Simulation summary

At the r2SCAN meta-GGA level, ilmenite TiMgO3 (uniaxial strain ∥ [1-100]: -3.6%, transverse dimensions constant) shows a mean nearest-neighbour distance of 1.878 Å, a d_min(O–first shell) of 1.841 Å and a longest O–X distance (X = first-shell neighbor) of 2.138 Å.

According to r2SCAN meta-GGA, La2Sr3O5Te in P4/mmm has a photon energy at which the absorption coefficient reaches 10 μm⁻¹ of 3.792 eV, a reflectance R at λ = 589 nm of 16.06 %, an optical constant n at 589 nm of 2.338, a k (589 nm) of 0.018, an optical constant n at 193 nm of 1.859 and a k (193 nm) of 1.344.

At the mBEEF level, PdAgCsO2 in C2/m shows a cell volume per atom of 18.8 Å3/atom.

At the r2SCAN meta-GGA level, 3R β-CuCNS in R3m (+2% uniaxial strain along [11-20], other dimensions held) shows an ε(0) of 5.3.

At the r2SCAN+D4 level, HgCd2S3 in P6_3mc shows a cell volume per atom of 25.3 Å3/atom.

According to GGA-PBEsol, LaBaNO in R3m (+1.5% isotropic strain within the (10-10) plane) has a strain energy of 1.828 meV atom⁻¹ and a mean biaxial stress (tension positive) of 1.587 GPa.

At the ωB97X level, ordered Ga0.25Al0.75N in P-4m2 ((100)-plane biaxial strain: +2%, cell clamped out of plane) shows a theoretical E_gap of 9.47 eV. When Ga0.25Al0.75N (alloy, wurtzite, P63mc) is measured, the band gap is 5.25 eV (film, 300 K, deep-UV photoluminescence).

According to GFN1-xTB (tight binding), ordered Ge0.2Si0.8 in C2/m has a cell volume per atom of 22.5 Å3/atom.

According to r2SCAN meta-GGA, TiMo5 in C2/m has an electron-phonon coupling constant λ of 0.290 and a 300 K electron mean free path of 13.29 nm.

At the DD-RSH-CAM+SOC level, ordered Cs1.5Rb0.5Te in P-4m2 (+1.5% isotropic strain within the (001) plane) shows a theoretical E_gap of 3.44 eV.

At the GGA-PBEsol level, CsKS2 in Imm2 shows a Debye temperature from elastic wave velocities of 129.4 K.

At the HSEsol level, SnIn in I4_1/amd shows a near-Fermi-level density of states (DOS, window half-width ≈ 0.2 eV) of 0.456 states/eV per atom and an average v_F of 11.62 10⁵ m/s.